First-principles data

| Crystal | Space group | Theory | V/N [Å^3/atom] | measured |
|---|---|---|---|---|
| Co6GaAl5 | Cmmm | DFT-r2SCAN | 11.4 | - |
| HoRu3B2 | P6/mmm | DFT-r2SCAN | 13.0 | volume = 13.01 Å³/atom (diffraction) |
| V4Ir5Al | P4/mmm | DFT-r2SCAN | 13.7 | - |
| Mg4PdAu2 | R-3m | DFT-r2SCAN | 18.6 | - |
| La2Ru3Si5 | P4/mnc | DFT-r2SCAN | 17.3 | - |
| Ca2AlGe2 | P4/mbm | DFT-r2SCAN | 22.3 | - |
| Y6AuTe3S2 | C2/m | r2SCAN+rVV10 | 25.8 | - |
| Ce4Sb3 | I-43d | r2SCAN+rVV10 | 31.4 | - |
| ErHg2 | P6/mmm | DFT-r2SCAN | 23.2 | volume = 22.80 Å³/atom (diffraction) |
| SrSb3Te6 | P21/m | r2SCAN+rVV10 | 34.3 | - |
| Ba3Mg2Ga2 | Pbcm | DFT-r2SCAN | 34.2 | - |
| NdNi2Sn2 | I4/mmm | DFT-r2SCAN | 20.2 | volume = 19.69 Å³/atom (diffraction) |
| CsPu3F10 | C2/m | r2SCAN+U | 16.3 | - |
| C3H4F3NO | P21/c | r2SCAN+rVV10 | 9.8 | volume = 10.55 Å³/atom (141 K, diffraction) |
| Nb6PdAu | Pm-3 | DFT-r2SCAN | 17.5 | - |
| PdPt5As | P4/mmm | DFT-r2SCAN | 15.9 | - |
| La5CoSn | P4/mmm | DFT-r2SCAN | 30.2 | - |
| Y2TiS5 | Pnma | DFT-r2SCAN | 19.3 | - |
| Rb2HfBr2F4 | I4/mmm | r2SCAN+rVV10 | 25.9 | - |
| LaGa2Bi | P4/mmm | r2SCAN+rVV10 | 24.8 | - |
| ScPd3Sn | Cmcm | DFT-r2SCAN | 16.9 | - |
| BiCuPdTe3 | P212121 | r2SCAN+rVV10 | 26.9 | - |
| SrSnSe2 | Pmc21 | r2SCAN+rVV10 | 27.8 | - |
| MgIr2Ge | Cmcm | DFT-r2SCAN | 14.9 | - |
| Ba2IrPdZn6 | Fm-3m | DFT-r2SCAN | 23.2 | - |
| MgAg4Al3 | C2/m | DFT-r2SCAN | 16.9 | - |
| SrRh4Ga6 | P-6m2 | DFT-r2SCAN | 16.6 | - |
| C14H19N3 | P21 | r2SCAN+rVV10 | 8.5 | - |
| ordered Hf0.25Ti0.75In | Pmma | DFT-r2SCAN | 19.9 | - |
| HfCo2SiB | I4mm | DFT-r2SCAN | 11.5 | - |
| Ti2MnIr2ZnAl2 | P-4m2 | DFT-r2SCAN | 13.8 | - |
| YbPtGe | Pnma | DFT-r2SCAN | 19.1 | - |